When K2TaBr6 [Fm-3m] is calculated with GGA-PBEsol, the formation energy is -1.40 eV/atom. We ran GGA-PBEsol on Zn₅Pd₄Ru [P4/mmm, No. 123] (remark: doubtful) and found that its D(E) averaged from about 0.2 eV below to about 0.2 eV above E_F is 0.493 states/eV per atom. When GaCuNi₂ [P4/mmm, No. 123] is calculated with GGA-PBEsol (remark: doubtful), the ⟨v_F⟩ is 3.758 10⁵ m/s. We ran r²SCAN on In₃KP₂Te₂ [P-4m2, No. 115] and found that its lowest optical-branch frequency at the BZ center (negative for an imaginary mode) is 14.78 1/cm. When barium magnesium fluoride [Cmcm, No. 63] ([010] axis strained by +3%, remaining dimensions unchanged) is calculated with MACE-MPA-0 (machine-learned potential), the energy difference ΔE with respect to the unstrained lattice is 2.269 meV atom⁻¹ and the longitudinal stress in uniaxial tension (+) or compression (−) is 1.564 GPa. When cubic Ti₃Sb is calculated with DFT-LDA, the D(E) averaged from about 0.2 eV below to about 0.2 eV above E_F is 1.702 states/eV per atom. When Si₃C₄ [C2/m, No. 12] (lattice parameters set to Ge₃C₄ values) is calculated with HSE, the computed E_g^dir is 2.433 eV. When Ni₁₂Zr₂Si₇ [P-3, No. 147] is calculated with DFT-LDA, the D(E) averaged from about 0.4 eV below to about 0.4 eV above E_F is 0.535 states/eV per atom. When PtAgCsF₆ [P312, No. 149] is calculated with GGA-PBEsol, the volume is 20.7 A^3/atom. We ran optB88-vdW on Sc₂Sr₃O₆ [I4/mmm, No. 139] ([100], [001] shear strain component = +4.5%) and found that its harmonic average of the effective mass of holes over crystal directions is 1.303 mₑ, its energy difference ΔE with respect to the unstrained lattice is 4.538 meV atom⁻¹ and its shear stress τ is 2.187 GPa. When Pd3Ag2 [P4/mmm] (+1% biaxial strain in the (001) plane) is calculated with r²SCAN, the lattice parameter along the a axis is 2.823 Å, the cell length c is 19.89 Å, the ρ_calc is 11.21 g/cm³, the avg. NN distance r_NN is 2.804 Å, the minimum first-shell coordination distance d_min of Pd is 2.760 Å and the distance from Pd to its farthest first-shell neighbor is 2.836 Å. We ran r2SCAN+rVV10 on SnMnS₃ [P2₁/m, No. 11] ((010)-layered antiferromagnetic order) and found that its largest single-site spin moment (m_max) is 4.017 μB. When C₂₆H₁₀N₄Se₄ [P-1, No. 2] is calculated with HISS+SOC, the computed electronic band gap is 0.92 eV. When FeO₂I [C2/m, No. 12] is calculated with GGA-PBEsol, the D(E) averaged from about 0.4 eV below to about 0.4 eV above E_F is 0.789 states/eV per atom and the largest single-site spin moment (m_max) is 3.630 μB. We ran r²SCAN on Ga₂AlAs₂Bi [P3m1, No. 156] and found that its C44 is 27.72 GPa, its VRH Poisson's ratio is 0.254, its longitudinal acoustic velocity (polycrystalline average) is 4.350 km s⁻¹, its transverse sound velocity v_t of the polycrystalline aggregate is 2.499 km s⁻¹ and its Debye characteristic temperature from elastic data is 279.9 K. We ran HSE on Mg₂Pb₃Se₅ [R-3m, No. 166] (biaxial ε_∥ = -1%, (11-20) plane) and found that its lattice parameter along the a axis is 4.123 Å, its cell length c is 51.21 Å, its ρ_calc is 6.973 g/cm³, its avg. NN distance r_NN is 2.889 Å, its minimum first-shell coordination distance d_min of Se is 2.757 Å and its distance from Se to its farthest first-shell neighbor is 3.056 Å. When Sn₄NiMn [P4/mmm, No. 123] is calculated with DFT-LDA (remark: not the ground state), the magnetic moment per atom is 0.54 Bohr magnetons per atom. We ran r2SCAN-L on B13P2 [R-3m] (remark: doubtful: it includes the strain energy of another functional's geometry) and found that its formation energy is 0.07 eV/atom. In the lab, B13P2 (R-3m) shows a formation enthalpy of -167 kJ/mol, or -0.115 eV/atom (298 K). When carbon diselenide [P4₂/mnm, No. 136] is calculated with rVV10, the B_0 is 8 GPa. When RbKNaSb [P63mc] is calculated with SOGGA, the B_0 is 15 GPa. When Zn₂PdMg₄ [R-3m, No. 166] is calculated with BEEF-vdW, the formation energy is -0.24 eV/atom. We ran HSE on ScB2N3 [P63/m] and found that its electron band mass is 0.42 mₑ. We ran r2SCAN+rVV10 on VMoTe₄ [P-3m1, No. 164] (biaxial ε_∥ = -1%, (0001) plane) and found that its largest single-site spin moment (m_max) is 1.190 μB, its energy difference ΔE with respect to the unstrained lattice is 2.326 meV atom⁻¹ and its average in-plane normal stress (+ tensile, − compressive) is -1.433 GPa. When FeC₆Ge₂N₆ [P-3, No. 147] (under 1 GPa pressure) is calculated with DD-RSH-CAM (remark: doubtful: the cells may differ in a second way, such as a distortion that only some of them made, so their differences needn't come from the stated change), the computed electronic band gap is 6.10 eV. When Bi₃O₄I [P4/mmm, No. 123] is calculated with HSE, the formation energy is -1.12 eV/atom. When K2NiF4-type calcium orthogermanate [I4/mmm, No. 139] (biaxial ε_∥ = +0.75%, (100) plane) is calculated with HSE, the volume is 11.8 A^3/atom. Experimentally, unstrained Ca2GeO4 (Pnma) has a volume of 14.46 Å³/atom (295 K, diffraction). We ran GGA-PBEsol on PdRuSi [P4/nmm, No. 129] (lattice parameters set to CoPdSi values) and found that its computed electronic band gap is 0.00 eV. When PdZr₃ [Pm-3n, No. 223] is calculated with SevenNet-0 (machine-learned potential), the longitudinal acoustic velocity (polycrystalline average) is 4.244 km s⁻¹, the transverse sound velocity v_t of the polycrystalline aggregate is 1.401 km s⁻¹ and the Debye characteristic temperature from elastic data is 173.4 K. When ordered AlP₀.₄As₀.₂Sb₀.₄ [R3m, No. 160] (R3m ordering, 21% unlike pairs) is calculated with HSE, the formation energy is -0.46 eV/atom. When Rh₃Mn₂Sb [P-3m1, No. 164] (biaxial ε_∥ = -3%, (0001) plane) is calculated with r²SCAN, the magnetic moment per atom is 1.66 Bohr magnetons per atom. When NiV₇ [I4/mmm, No. 139] is calculated with r2SCAN+rVV10, the D(E) averaged from about 0.2 eV below to about 0.2 eV above E_F is 0.910 states/eV per atom. We ran AK13 on Cd₅OTe₄ [I-4m2, No. 119] (under 1.5 GPa pressure) and found that its electron band mass is 0.15 mₑ.